First-principles data

Cr2 Fe1 O4 (space group Fd$\bar{3}$m, #227) / DFT (PBEsol) / calculated band gap: 0.0 eV [lab value: Cr2 Fe1 O4 (Fddd): band gap = 2.5 eV (single crystal, 10 K, optical conductivity onset from reflectivity)]
Nd1 Te2 (space group P4/nmm, #129) / AM05 / formation energy: -1.3 eV per atom
Pd2 Sn1 Zr1 (space group Fm$\bar{3}$m, #225) / r²SCAN+D3 / lattice constant a: 6.557 Å [lab value: a = 6.561 Å (cubic MnCu2Al-type full Heusler, 300 K, powder XRD)]
Ga4 Mn1 (space group Im$\bar{3}$m, #229) / r²SCAN+rVV10 / lattice constant a: 5.548 Å [lab value: a = 5.596 Å (cubic PtHg4 type, 300 K, powder X-ray diffraction)]
Fe2P-type Pt2Ge (space group P-62m), on the r2SCAN structure / RPA / formation energy: -0.4 eV per atom
CaFe$_{4}$Sb$_{12}$ skutterudite / r2SCAN meta-GGA / formation energy: -0.1 eV per atom
Cl1 O1 Ti1 (space group Pmmn, #59) / vdW-DF3-opt2 / spin moment of Ti: 0.00 μB
Cd2 Sb2 Sr1 (space group P$\bar{3}$m1, #164) / optB86b-vdW / formation energy: -0.5 eV per atom
Nb3Br8 (space group R-3m) / r2SCAN meta-GGA (remark: in its own antiferromagnetic order) / net magnetic moment: 0.0 μB per atom
Ag2 I3 O11 V1 (space group Pbca, #61) / RPBE (remark: it relaxed far from the starting structure) / formation energy: -0.5 eV per atom
C15 ZrMo$_{2}$ / BLYP / formation energy: -0.2 eV per atom [lab value: formation enthalpy = -17.4 kJ/mol (powder, high-temperature direct synthesis calorimetry)]
Ga1 Ti2 (space group P6$_{3}$/mmc, #194) / revPBE / spin moment of Ti: 0.00 μB